Ba2AgReO6 in C2/m / r²SCAN / ΔE_f -2.21 eV atom⁻¹
I2 O1 Ta1 in C2/m, #12 / r²SCAN+rVV10 / mean atomic volume 26.5 Å3/atom [experiment: volume = 26.61 Å³/atom (293 K, diffraction)]
O11 Sb2 Sr4 Ti2 in I4/m, #87 / r²SCAN / mean atomic volume 13.5 Å3/atom
Ac1 Po4 Ra4 Sb1 in I4/m, #87 / r²SCAN+rVV10 / ρ 7.35 g/cm³ / decomposition energy (negative if stable) 67 meV per atom / cohesive energy per atom 3.95 eV atom⁻¹
Co2 Hf1 P2 in Pnma, #62 / r²SCAN / total magnetic moment per atom 0.31 μB/atom
Ge3 S4 Te2 in Fdd2, #43 / HSEsol / mean atomic volume 33.6 Å3/atom
Co2 In1 Na1 Se4 in P3̄m1, #164 / r²SCAN+rVV10 / total magnetic moment per atom 0.00 μB/atom
CaCO2(SO4) in C2/c / HSE / calculated bandgap 7.13 eV